Calculated properties

[HSE06 hybrid DFT] Ga7NP6 in I-4m2: average volume per atom = 19 Å³ per atom
[HSE12s] L12 HfIr₃: average volume per atom = 15 Å³ per atom [measured: volume = 15.23 Å³/atom (diffraction)]
[DFT (PBEsol)] Au3Ag in I4/mmm: average volume per atom = 17 Å³ per atom
[DFT (PBEsol)] AuC₂Y in Amm2 (remark: doubtful: it relaxed to a cell whose proportions differ from the given one's by over 8%): average volume per atom = 14 Å³ per atom
[BEEF-vdW] Sc3CoNi2 in P4/mmm: average volume per atom = 16 Å³ per atom
[MS0] AgInSSe in Pm: average volume per atom = 27 Å³ per atom
[r2SCAN meta-GGA] ScAl4P3Se3 in Pmm2: average volume per atom = 24 Å³ per atom
[r2SCAN meta-GGA] AuBa₂ClO₂ in R-3m: average volume per atom = 26 Å³ per atom
[r2SCAN meta-GGA] Al₃InSb₄ in Pmm2, uniaxial strain ∥ [100]: +0.8%: average volume per atom = 31 Å³ per atom
[r2SCAN+D3(BJ)] HfS₃Se₅Sn₃ in P3m1: average volume per atom = 25 Å³ per atom
[HSE06 hybrid DFT] BInZr₃ in Pm-3m: average volume per atom = 20 Å³ per atom
[PET-MAD-S 1.6 (machine-learned potential)] Al₃GaO₈Zn₂ in R-3m, ε_biax = +1.2% in the (0001) plane: average volume per atom = 10 Å³ per atom
[DFT-LDA] Ti4InC2Se in P-6m2: average volume per atom = 14 Å³ per atom
[HSE06 hybrid DFT] Pd₇Ti in Fm-3m: average volume per atom = 15 Å³ per atom
[DFT (PBEsol)] BBaCu₂P in I4mm: average volume per atom = 17 Å³ per atom
[HSE06 hybrid DFT] BaGa₂Si₂Sr in P4mm: average volume per atom = 27 Å³ per atom
[r2SCAN meta-GGA] AuCuGa₂S₄ in I-4: average volume per atom = 20 Å³ per atom
[HSE06+D3(BJ)] C₂F₄LuSc₃ in Cm: average volume per atom = 13 Å³ per atom
[PET-OMat-S (machine-learned potential)] AlInLi₂S₃Se in P1: average volume per atom = 23 Å³ per atom
[DFT (PBEsol)] Ca3CdO4 in Pmmm: average volume per atom = 13 Å³ per atom
[r2SCAN meta-GGA] CdMg₂Te₄Zn in P-4m2: average volume per atom = 33 Å³ per atom
[PET-OMat-S (machine-learned potential)] IrLaPdY in F-43m: average volume per atom = 22 Å³ per atom
[r2SCAN meta-GGA] InPd₄Sr in F-43m: average volume per atom = 19 Å³ per atom
[BLYP] CN₃Ta₄ in P2/m: average volume per atom = 11 Å³ per atom